DFT results

With r2SCAN+U, we obtain for SrCoO3 (strontium cobaltite) (P6_3/mmc) a mean atomic volume of 11.9 Å3/atom. When SrCoO3 (Pm-3m) is measured, the volume is 11.23 Å³/atom (diffraction).

Calculations on cubic boron arsenide (F-43m) with HSE06+D3 yield a mean atomic volume of 13.2 Å3/atom. As measured, it has a volume of 13.63 Å³/atom (diffraction).

With r2SCAN, we obtain for Hg2Zr5N4 (R-3m) a mean atomic volume of 14.8 Å3/atom.

With r2SCAN, we obtain for Zr2Pb2C (P-3m1) a mean atomic volume of 22.7 Å3/atom.

Calculations on MgIn2Se4 (magnesium indium selenide) (R3m) with HSE06+D3 yield a mean atomic volume of 26.0 Å3/atom.

Calculations on Sb2TeS2 (Pnma) with r2SCAN+rVV10 yield a mean atomic volume of 27.6 Å3/atom.

Calculations on AcNi2 (P6/mmm) with PBE yield a mean atomic volume of 20.9 Å3/atom.

Calculations on ReIrPt2 (P6_3/mmc) with r2SCAN yield a mean atomic volume of 14.8 Å3/atom.

With r2SCAN, we obtain for Ba5Pd3H2 (C2/m) a mean atomic volume of 31.1 Å3/atom.

Calculations on NiRh2Sb3Te3 (P2_1/c) with r2SCAN yield a mean atomic volume of 22.9 Å3/atom.

With r2SCAN+rVV10, we obtain for LiBaHTe (P3m1) a mean atomic volume of 23.4 Å3/atom.

With r2SCAN+rVV10, we obtain for LiCe2N3 (Immm) a mean atomic volume of 14.9 Å3/atom.

Calculations on RbPbBiF6 (Imm2) with r2SCAN yield a mean atomic volume of 17.5 Å3/atom.

With r2SCAN, we obtain for TiMnAs (P-62m) a mean atomic volume of 14.7 Å3/atom.

Calculations on Cs4Li3F7 (P321) with r2SCAN yield a mean atomic volume of 23.2 Å3/atom.

Calculations on Hf2Ag (I4/mmm) with r2SCAN+rVV10 yield a mean atomic volume of 20.2 Å3/atom.

Calculations on V3Zn2Al7 (P4/mmm) with r2SCAN yield a mean atomic volume of 14.2 Å3/atom.

With r2SCAN+rVV10, we obtain for VO(PO4) (vanadyl phosphate) (P4/n) a mean atomic volume of 10.9 Å3/atom. Experimentally, VO(PO4) (Pnma) has a volume of 11.87 Å³/atom (diffraction).

Calculations on calcium metagermanate perovskite (Pnma) with r2SCAN yield a mean atomic volume of 10.4 Å3/atom. Experiment gives it a volume of 10.32 Å³/atom (diffraction).

With r2SCAN, we obtain for C15 HfW2 a mean atomic volume of 18.2 Å3/atom. In experiments on it, the volume is 18.28 Å³/atom (diffraction).

Calculations on DyFeSi (P4/nmm) with r2SCAN yield a mean atomic volume of 18.0 Å3/atom.

Calculations on BaNiGe (Pnma) with r2SCAN yield a mean atomic volume of 25.2 Å3/atom. Experiment gives it a volume of 25.03 Å³/atom (293 K, diffraction).

With r2SCAN+rVV10, we obtain for Ca2MgO2Br2 (P3m1) a mean atomic volume of 19.7 Å3/atom.

Calculations on Sr2YO2(AsO4) (Cmc21) with PBE yield a mean atomic volume of 16.2 Å3/atom.

With r2SCAN, we obtain for Si4BC4P (P3m1) a mean atomic volume of 10.7 Å3/atom.

With r2SCAN, we obtain for LuYV2O8 (I-4m2) a mean atomic volume of 13.0 Å3/atom.

Calculations on TaRe2Si2 (I4/mmm) with r2SCAN yield a mean atomic volume of 14.2 Å3/atom.

With r2SCAN, we obtain for ScZrPt (Fmmm) a mean atomic volume of 20.5 Å3/atom.

Calculations on LiAlO2 (lithium aluminate) (R-3m) with r2SCAN yield a mean atomic volume of 8.1 Å3/atom. Measurements on LiAlO2 (P41212) find a volume of 10.52 Å³/atom (diffraction).

With r2SCAN, we obtain for Pt3CuB (P3m1) a mean atomic volume of 13.1 Å3/atom.

Calculations on RhTlGe (P4/nmm) (spin-unpolarized) with r2SCAN+rVV10 yield a mean atomic volume of 22.6 Å3/atom.

Calculations on HfSnO4 (Cmmm) with r2SCAN yield a mean atomic volume of 12.3 Å3/atom.